Computed values

Formula	Symmetry	System	lab value	Method	Remark	Result
V₃Au₂	I4/mmm, tetragonal	-	-	PBEsol	without LO-TO splitting	ω_max(Γ) 317 1/cm
BeCdSn2As4	I-4	-	-	HSE06	-	calculated energy band gap 0.80 eV
(10-10)-oriented Ag₃AuSe₂ surface	R32, rhombohedral	6.3 Å film	-	PBEsol	-	E_vac − E_VBM 5.60 eV
(010)-oriented ordered Cd₀.₅Zn₀.₅O surface	Pna2₁, orthorhombic	3.4 Å film	-	LDA	-	E_vac − E_VBM 6.54 eV
ordered Mg₀.₁₂₅Cd₀.₇₅Zn₀.₁₂₅Se	P-42m, tetragonal	-	-	HSE06	-	calculated widest DOS gap near the Fermi level E_F 1.809 eV; calculated E_gap (HOMO-LUMO) 1.809 eV
Ge₃Pb₅	Fmm2, orthorhombic	-	-	PBEsol	-	density of states N(E) averaged over approximately E_F ± 0.4 eV 0.270 states/eV per atom
ordered PbS₀.₇₅Se₀.₂₅	Pmmm, orthorhombic	-	-	rVV10	-	calculated widest DOS gap near the Fermi level E_F 0.358 eV; calculated E_gap (HOMO-LUMO) 0.358 eV
Al₃BP₃As	Pmm2, orthorhombic	Se replacing As (Se_As), 1 in 4	-	r2SCAN	-	substitutional energy 0.23 eV
WAlO₄	C2/m, monoclinic	-	-	DD-PBE0	-	calculated widest DOS gap near the Fermi level E_F 2.599 eV; calculated E_gap (HOMO-LUMO) 2.599 eV
Sr₂Pd₃AuGa₄	P-4m2, tetragonal	Li replacing Ga (Li_Ga) (site 1 of 3), 1 in 16	-	r2SCAN	-	substitutional energy 0.32 eV
stishovite (SiO2)	P42/mnm	As substituting for Si, 1 in 8	-	PET-OMat-S+D3(BJ) (machine-learned potential)	-	substitutional energy 6.80 eV
magnesium heptaboride	C2/m, monoclinic	O replacing B (O_B) (site 1 of 5), 1 in 56	-	r2SCAN	doubtful: the result may have an error that comes from the set-up or the analysis	mean dopant–neighbour distance over the 6 closest atoms 1.952 Å
LaAg2Al3	P6/mmm	Hf substituting for La, 1 in 9	-	r²SCAN+SOC	-	density of states N(E) averaged over approximately E_F ± 0.4 eV 0.287 states/eV per atom
Mg₃Y₃IrPt₂	P31m, trigonal	-	-	r2SCAN	-	density of states N(E) averaged over approximately E_F ± 0.4 eV 0.638 states/eV per atom
MoCu	P4/mmm, tetragonal	W replacing Mo (W_Mo), 1 in 16	-	HSE12s	-	density of states N(E) averaged over approximately E_F ± 0.4 eV 0.541 states/eV per atom
ordered Ga₀.₈Al₀.₂As₀.₈Sb₀.₂	R3m, rhombohedral	neutral Ga vacancy (V_Ga) (site 1 of 4), 30-atom cell, from the pure elements	-	LDA	doubtful: it includes the strain energy of another functional's geometry	formation enthalpy 3.00 eV
Ti2CrIr	P4/mmm	neutral Ti-on-Ir antisite, 32-atom cell, from the pure elements	-	HSE06	doubtful: it includes the strain energy of another functional's geometry	formation enthalpy 3.09 eV
MgCuP	P63mc	-	-	AM05	-	m_h* (harmonic average over directions) 0.219 m_0
AgNCO	P2₁/m, monoclinic	-	volume = 14.89 Å³/atom (diffraction)	r²SCAN+D3(BJ)	-	atomic volume 14.1 Å^3/atom
ordered In₀.₅Ga₀.₅P₀.₇₅As₀.₂₅	R3m, rhombohedral	neutral P vacancy (V_P) (site 3 of 6), 48-atom cell	-	PBEsol	-	calculated E_gap (HOMO-LUMO) 0.000 eV
Ti4RhAg	-	(110) film, about 8 Å thick, with Cu for the outermost Rh	-	HSE06	-	density of states N(E) averaged over approximately E_F ± 0.2 eV 0.432 states/eV per atom; spin polarization P close to the Fermi level -4.37 %; maximum local spin moment 1.205 μ_B
Hf2Ti6C5	Cm	Mo substituting for Hf (4-fold site), 1 in 4	-	HSE06	-	density of states N(E) averaged over approximately E_F ± 0.4 eV 0.323 states/eV per atom
Cs2SnCl3Br	I4mm	In substituting for Sn, 1 in 5	-	r2SCAN	-	cell parameter a 5.524 Å; c 17.76 Å; mean dopant–neighbour distance over the 6 closest atoms 2.747 Å; change in cell volume per atom -1.138 %
Sn2SiGeS4Se4	P-1	-	-	HSE06+D3	-	atomic volume 23.3 Å^3/atom